r2SCAN run on UAsS (I4/mmm) finished: E_f = -1.48 eV per atom
optB86b-vdW run on Ne (Fm-3m), at 4.5 GPa (remark: doubtful) finished: directionally averaged hole effective mass (harmonic mean) = 3.594 m0
HSE12s run on Pb3CdS2Se2 (R3m), -0.75% biaxial strain in the (11-20) plane finished: theoretical bandgap = 0.96 eV
PET-OMat-S (machine-learned potential) run on BaLa2MgS5 (I4/mcm) finished: bulk modulus B_0 = 55 GPa
HSE06 run on Ru₆TaHf₂Sc₃ (Cmmm) finished: D(E) averaged from about 0.4 eV below to about 0.4 eV above E_F = 0.264 states/eV per atom
MACE-MPA-0 (machine-learned potential) run on Cu2CdGeS2Se2 (C2) finished: bulk modulus B_0 = 59 GPa
TPSS run on manganese gallium selenide (I-4) finished: theoretical bandgap = 1.10 eV; vs experiment: band gap 2.5 eV (single crystal, 298 K, optical absorption edge)
r2SCAN run on In₂ScS₄ (Imma) finished: distance from S to its farthest first-shell neighbor = 2.679 Å